Computed values

orthorhombic magnesium germanium nitride in #33 by GGA-PBEsol → cell parameter a 5.499 Å, unit-cell parameter b 6.620 Å, c-axis lattice parameter 5.174 Å, density ρ 4.406 g/cm3, average nearest-neighbor distance 1.913 Å, shortest Mg nearest-neighbor distance 2.072 Å [experimental value: a = 5.494, b = 6.611, c = 5.166 Å (wurtzite-derived orthorhombic, powder, on the paper's own axes), density = 4.41 g/cm³ (X-ray density, X-ray powder diffraction)]
intermetallic In5Bi3 in #140, -2% uniaxial strain along [110] by LDA → cell parameter a 8.199 Å, c-axis lattice parameter 12.81 Å, density ρ 9.267 g/cm3, average nearest-neighbor distance 3.152 Å, shortest Bi nearest-neighbour distance 3.084 Å, maximum first-shell bond length around bismuth 3.540 Å [experimental value: unstrained In5Bi3 (tetragonal, I4/mcm): a = 8.544, c = 12.68 Å]
HfZrNi2Sn2 in R3m by GGA-PBE → cell parameter a 4.336 Å, c-axis lattice parameter 21.25 Å, density ρ 8.993 g/cm3, average nearest-neighbor distance 2.646 Å, shortest Sn nearest-neighbour distance 2.637 Å, maximum first-shell bond length around tin 2.675 Å
intermetallic Fe3Co10Pt in #156 by GGA-PBEsol → cell parameter a 2.509 Å, c-axis lattice parameter 28.34 Å, density ρ 10.23 g/cm3, average nearest-neighbor distance 2.447 Å